MgSn2O5 [Cmc21, no. 36]; DFT-PBEsol; ΔEf: -2.0 eV/atom
MgAuZn2 [I-4m2]; r²SCAN+SOC (remark: doubtful: it includes the strain energy of another functional's geometry); ΔEf: -0.3 eV/atom
YZrCo2 [P4/mmm, no. 123]; DFT (LDA) (remark: doubtful: it includes the strain energy of another functional's geometry); ΔEf: -0.3 eV/atom
Ta2Pd4Ag3 [C2/m, no. 12]; DFT-PBEsol; ΔEf: -0.2 eV/atom
YSc5Ga6O18 [P3, no. 143]; DFT-r2SCAN; ΔEf: -3.0 eV/atom
γ-silicon nitride [Fd-3m, no. 227]; DFT-PBEsol; ΔEf: -1.1 eV/atom; vs experiment: formation enthalpy -776 kJ/mol (powder, oxide melt drop solution calorimetry)
Fe10CoPd [C2/m]; TM (remark: doubtful: it includes the strain energy of another functional's geometry); ΔEf: 0.0 eV/atom
Pd4Pt2Ge3 [Amm2]; DFT-r2SCAN; ΔEf: -0.5 eV/atom
Hf3Zr3B3N2 [Cm, no. 8]; MS-B86bl (remark: doubtful: it includes the strain energy of another functional's geometry); ΔEf: -0.9 eV/atom
Sr2LaIr6Si6 [Fmmm]; DFT-r2SCAN; ΔEf: -1.0 eV/atom
Ga5PAs2Sb2 [I-4m2]; DFT-HSE06; ΔEf: -0.3 eV/atom
BaMg6Al2 [P4/mmm, no. 123]; DFT-HSE06; ΔEf: -0.1 eV/atom
MnRhCl6 [C2, no. 5]; rev-vdW-DF2; ΔEf: -0.9 eV/atom
Ir3Zn7 [C2/m]; BEEF-vdW (remark: doubtful: it includes the strain energy of another functional's geometry); ΔEf: -0.2 eV/atom
FrNa2P [Pmmn]; DFT-PBEsol; ΔEf: -0.3 eV/atom
Y6AsN2S2 [C2/m, no. 12]; DFT (LDA) (remark: doubtful: it includes the strain energy of another functional's geometry); ΔEf: -1.9 eV/atom
YbPtGe [Pnma, no. 62]; DFT-r2SCAN; ΔEf: -1.1 eV/atom
Pt8Cu3AgGa4 [Immm, no. 71]; DFT-r2SCAN; ΔEf: -0.5 eV/atom
LiO2 [Pa-3]; MACE-MPA-0 (machine-learned potential); ΔEf: -1.1 eV/atom
Y5Ir4In [P4/mmm, no. 123]; r²SCAN+SOC (remark: doubtful: it includes the strain energy of another functional's geometry); ΔEf: -0.8 eV/atom
HfTa2NbC4 [R3m]; DFT-HSE06 (remark: doubtful: it includes the strain energy of another functional's geometry); ΔEf: -0.8 eV/atom
Ti2PdGe2 [P4/mbm, no. 127]; DFT-r2SCAN; ΔEf: -0.6 eV/atom
Mg2NiS3O [Amm2, no. 38]; DFT-PBEsol; ΔEf: -1.1 eV/atom
Hf3TaNi2 [Fmm2, no. 42]; DFT-HSE06 (remark: doubtful: it includes the strain energy of another functional's geometry); ΔEf: -0.2 eV/atom